Computed values

We ran PET-OMAD-S (machine-learned potential) on LaOs2Ga2C [P4/mmm, tetragonal] (remark: without LO-TO splitting) and found that its highest Γ-point phonon frequency is 514 cm^-1. We ran PET-OMat-S (machine-learned potential) on Tl2Ga2S3Te [Pm] (remark: doubtful: it relaxed to a cell whose proportions differ from the given one's by over 8%; without LO-TO splitting) and found that its highest Γ-point phonon frequency is 313 cm^-1. We ran PET-OMat-S (machine-learned potential) on IrNi3Pt6Al2 [P3m1, trigonal] (remark: without LO-TO splitting) and found that its highest Γ-point phonon frequency is 305 cm^-1. We ran PET-MAD-S 1.6 (machine-learned potential) on TaTi6 [I4/mmm] (remark: without LO-TO splitting) and found that its highest Γ-point phonon frequency is 217 cm^-1. When Na2TeO4 [Cmcm, orthorhombic] is calculated with MACE-MPA-0 (machine-learned potential) (remark: without LO-TO splitting), the highest Γ-point phonon frequency is 772 cm^-1. When Ge3Si3N8 [R3, rhombohedral] (+0.75% (0001) biaxial strain) is calculated with DFT-PBEsol (remark: without LO-TO splitting), the highest Γ-point phonon frequency is 892 cm^-1. When Tl2MgH4 [I4/mmm, tetragonal] is calculated with MACE-MPA-0 (machine-learned potential) (remark: without LO-TO splitting), the highest Γ-point phonon frequency is 1211 cm^-1. When Fe2Co2Pt5Au3 [Cm, monoclinic] is calculated with PET-OMat-S (machine-learned potential) (remark: without LO-TO splitting), the highest Γ-point phonon frequency is 205 cm^-1. When In2Au2Sn [P3m1, trigonal] is calculated with PET-MAD-S 1.6 (machine-learned potential) (remark: without LO-TO splitting), the highest Γ-point phonon frequency is 131 cm^-1. When BaAg4Se3 [Cmcm, orthorhombic] is calculated with MACE-MPA-0 (machine-learned potential) (remark: without LO-TO splitting), the highest Γ-point phonon frequency is 172 cm^-1. When C17H15NS4 [P1, triclinic] is calculated with r²SCAN+D3(BJ) (remark: doubtful: the cell isn't fully relaxed; without LO-TO splitting), the highest Γ-point phonon frequency is 3218 cm^-1. We ran MACE-MPA-0 (machine-learned potential) on Ge2Bi2Te5 [Cm, monoclinic] (remark: without LO-TO splitting) and found that its highest Γ-point phonon frequency is 156 cm^-1. We ran SevenNet-0 (machine-learned potential) on Co3Mn [P-6m2, hexagonal] (remark: without LO-TO splitting) and found that its highest Γ-point phonon frequency is 307 cm^-1. When LiO2I [C2/c] is calculated with DFT-PBEsol (remark: without LO-TO splitting), the highest Γ-point phonon frequency is 537 cm^-1. When Cu2CdSiS3Se [Cm, monoclinic] is calculated with MACE-MPA-0 (machine-learned potential) (remark: without LO-TO splitting), the highest Γ-point phonon frequency is 449 cm^-1. We ran GFN1-xTB (tight binding) on B4P2AsSb [P3m1, trigonal] (remark: without LO-TO splitting) and found that its highest Γ-point phonon frequency is 773 cm^-1. When TaRu4Au [F-43m, cubic] is calculated with DFT-r2SCAN (remark: without LO-TO splitting), the highest Γ-point phonon frequency is 340 cm^-1. We ran DFT-PBEsol on Au2AlFeO4 [R-3m] (remark: doubtful; without LO-TO splitting) and found that its highest Γ-point phonon frequency is 709 cm^-1. When K2ZrF4Br2 [I4/mmm, tetragonal] is calculated with DFT (LDA) (remark: without LO-TO splitting), the highest Γ-point phonon frequency is 576 cm^-1. When Si0.5Ge0.5 (diamond-type random alloy, Fd-3m) is measured, the highest zone-centre phonon is 490 cm⁻¹ (film, 300 K, Raman scattering). When SiGe [P-6m2, hexagonal] (+0.75% (10-10) biaxial strain) is calculated with DFT-r2SCAN (remark: without LO-TO splitting), the highest Γ-point phonon frequency is 460 cm^-1. We ran PET-MAD-S 1.6 (machine-learned potential) on Ag5Zn3 [P4/mmm, tetragonal] (remark: without LO-TO splitting) and found that its highest Γ-point phonon frequency is 170 cm^-1. We ran PET-OMat-S (machine-learned potential) on Zr3ScPt4Pd8 [I4/mmm, tetragonal] (remark: without LO-TO splitting) and found that its highest Γ-point phonon frequency is 206 cm^-1. When NaLi2Rh3Se6 [R-3, rhombohedral] is calculated with MACE-MPA-0+D3(BJ) (machine-learned potential) (remark: without LO-TO splitting), the highest Γ-point phonon frequency is 263 cm^-1. We ran HSE06+D3(BJ) on coronene (C24H12) (remark: without LO-TO splitting) and found that its highest Γ-point phonon frequency is 3226 cm^-1. When NbMoRu2Co4 [Cmmm, orthorhombic] is calculated with SevenNet-0 (machine-learned potential) (remark: without LO-TO splitting), the highest Γ-point phonon frequency is 229 cm^-1. We ran PET-OMat-S (machine-learned potential) on V9Cr4 [R-3m, rhombohedral] (remark: without LO-TO splitting) and found that its highest Γ-point phonon frequency is 429 cm^-1. We ran HSE12 on SrPdPb3 [I4mm] (remark: without LO-TO splitting) and found that its highest Γ-point phonon frequency is 156 cm^-1. We ran MACE-MPA-0 (machine-learned potential) on Pt2PdNiSi4 [Pm, monoclinic] (remark: without LO-TO splitting) and found that its highest Γ-point phonon frequency is 392 cm^-1. We ran PET-OMat-S (machine-learned potential) on Mo3Ta5 [P4/mmm] (remark: without LO-TO splitting) and found that its highest Γ-point phonon frequency is 220 cm^-1. We ran PET-OMat-S (machine-learned potential) on PdCu2Li2 [R-3m] (remark: without LO-TO splitting) and found that its highest Γ-point phonon frequency is 436 cm^-1. When Ti3Te4 [P63/m] is calculated with DFT-HSE06 (remark: without LO-TO splitting), the highest Γ-point phonon frequency is 285 cm^-1. We ran PET-OMat-S (machine-learned potential) on inverse Heusler Mn2FeGa [F-43m, cubic] (remark: without LO-TO splitting) and found that its highest Γ-point phonon frequency is 264 cm^-1.